Calculated properties

## PbMg5S3Se3 (space group Cm)
PET-MAD-S 1.6+D3(BJ) (machine-learned potential) results
volume: 25.8 Å³ per atom

## hcp Cd (space group P6₃/mmc, #194)
PET-OMat-S (machine-learned potential) results
volume: 22.7 Å³ per atom
experimental value: volume 21.59 Å³/atom (diffraction)

## CsCl-type CoSi (space group Pm-3m)
CHGNet 0.3.0 (machine-learned potential) results
volume: 10.4 Å³ per atom

## niobium germanide NbGe₂ (space group Pnma, #62)
MACE-MPA-0 (machine-learned potential) results
volume: 17.2 Å³ per atom

## In2AlP3 (space group P-3m1), P-3m1 order with 33% unlike pairs
PBE results
volume: 19.6 Å³ per atom

## Cu3PSe4 (space group Pmn21)
PBEsol results
volume: 20.0 Å³ per atom
experimental value: volume 20.45 Å³/atom (diffraction)

## BaSrHf2O6 (space group I-42m), +2% biaxial strain in the (110) plane
PET-OMAD-S (machine-learned potential) results
volume: 14.3 Å³ per atom

## sulvanite NbCu₃S₄ (space group P4̄3m, #215)
PBEsol results
volume: 20.1 Å³ per atom
experimental value: volume 20.80 Å³/atom (294 K, diffraction)